Pd2B (Pnnm): calculated and measured properties

Density
- calculated, r2SCAN: 9.76 g/cm³
- calculated, PBE: 9.59 g/cm³
- calculated, r2SCAN+rVV10: 9.87 g/cm³
- calculated, PBEsol: 9.98 g/cm³
- expt.: 9.93 g/cm³ (orthorhombic, theoretical density from lattice)

Volume
- calculated, HSE06: 12.56 Å³/atom
- calculated, r2SCAN+SOC: 12.69 Å³/atom
- calculated, HSEsol: 12.24 Å³/atom
- calculated, mBEEF: 12.5 Å³/atom
- calculated, PBE: 12.91 Å³/atom
- calculated, BEEF-vdW: 13.12 Å³/atom
- calculated, BLYP: 13.67 Å³/atom
- calculated, r2SCAN: 12.69 Å³/atom
- calculated, PBEsol: 12.41 Å³/atom
- calculated, MACE-MPA-0 (machine-learned potential): 13.1 Å³/atom
- calculated, optPBE-vdW: 13.07 Å³/atom
- calculated, vdW-DF-cx: 12.56 Å³/atom
- calculated, r2SCAN-L: 12.94 Å³/atom
- calculated, PET-MAD-S 1.6 (machine-learned potential): 12.69 Å³/atom
- expt.: 12.47 Å³/atom (diffraction)